According to r²SCAN+rVV10, Hf3Hg2B4 (P-3m1) has a width of the photon-energy range with indefinite permittivity of 0.00 eV, a chroma of 4, a CIE 1976 lightness (L*) of 80, an a* (+ red, − green) of 1, a b* color value (+ yellow, − blue) of 4 and a minimum plasma frequency over polarization directions of 2.42 eV.

According to rev-vdW-DF2, tetragonal YIF (P4/nmm, tetragonal) has a volume of 22.8 Å^3/atom.

According to r²SCAN, harmonic, orthorhombic SmCoGe2 (Cmcm, orthorhombic) has a lowest Γ-point optical phonon frequency (r2SCAN, negative if imaginary) of 51 cm-1, a r2SCAN frequency of the highest-lying Γ phonon before the LO-TO correction of 308 cm-1, a lowest cell-doubling phonon frequency (r2SCAN, negative if imaginary) of 37 cm-1, a largest-magnitude imaginary frequency in the r2SCAN phonon spectrum (shown as negative, 0 if none) of 0 cm-1, an upper limit of the r2SCAN phonon spectrum of 308 cm-1 and a mode-averaged phonon frequency ω_avg from the r2SCAN meta-GGA of 160 cm-1.

At the r²SCAN, from the optical spectrum level, tetragonal Li6NiZn2Si3 (I-4m2, tetragonal) shows a conduction-electron plasma energy of 4.42 eV.

At the r2SCAN meta-GGA level, orthorhombic BaSi2O5 (Pnma, orthorhombic) shows a ΔE_f of -3.17 eV per atom. When it is measured, the formation enthalpy is -2553.1 kJ/mol (298 K).

At the r2SCAN meta-GGA level, KCuO2 (Cmcm) shows a volume of 17.4 Å^3/atom. In the lab, KCuO2 (Cmcm) shows a volume of 17.33 Å³/atom (diffraction).

At the DFT (PBE) level, cubic Fe3GaH (Pm-3m, cubic) shows a ΔE_f of -0.11 eV per atom.

According to PBEsol, Reuss's bound at 300 K, triclinic Si8BAs (P1, triclinic) has a PBEsol Reuss bulk modulus K_R at 300 K of 97 GPa.

At the r²SCAN+rVV10 level, rhombohedral Hf2In2CCl2 (R-3m, rhombohedral) shows a volume of 21.8 Å^3/atom.

At the DFT (PBEsol) level, tetragonal BaCoRuSb2 (I-4m2, tetragonal) shows a calculated band gap E_g of 0.00 eV.

At the r²SCAN+rVV10 level, tetragonal ZrSiS (P4/nmm, tetragonal) shows a flat-surface solar absorptance of 54 %, a −ε′/ε″ (633 nm) of 0.00, a reflectance R at λ = 633 nm of 44 %, a light transmittance τ_v of a layer of thickness 10 nm under daylight illumination of 29 % and a difference in reflectivity between polarization directions at a wavelength of 633 nm of 2 points.

According to PBEsol, harmonic, tetragonal TlInTe2 (I4/mcm) (element: Tl) has a lowest ω_opt(Γ) (PBEsol, negative if imaginary) of 23 cm-1, a PBEsol wavenumber of the highest mode at q = 0 with no LO-TO correction of 182 cm-1, a PBEsol frequency of the softest cell-doubling mode (negative values denote imaginary modes) of 17 cm-1, a PBEsol minimum phonon frequency ω_min (negative if imaginary, otherwise set to 0) of 0 cm-1, a maximum lattice vibrational frequency at the PBEsol level of 182 cm-1 and an average phonon frequency (PBEsol) of 80 cm-1.